How well do first-principles methods describe Rh18Zn11B8 (P4/mbm)?

Volume
- calculated, DFT-r2SCAN: 12.09 Å³/atom
- measured: 12.14 Å³/atom (diffraction)